With GGA-PBEsol, we obtain for NaZnBO3 (space group C2/c, monoclinic) a mean atomic volume of 10 Å³ per atom.
With GGA-PBEsol, we obtain for TaSeTe (space group P-6m2, hexagonal) a DOS within ~0.2 eV of EF of 0.995 states/eV per atom.
Calculations on rhombohedral Ni3Se2 (space group R32) (-1.5% biaxial strain in the (0001) plane) with GGA-PBEsol yield a mean atomic volume of 14 Å³ per atom. In experiments on unstrained Ni3Se2 (R32), the volume is 15.22 Å³/atom (diffraction).
With HSE06@PBE, we obtain for trigonal K3NaSe2O8 (+3% uniaxial strain along [1-100], other dimensions held) a theoretical direct gap Eg,dir of 5.902 eV.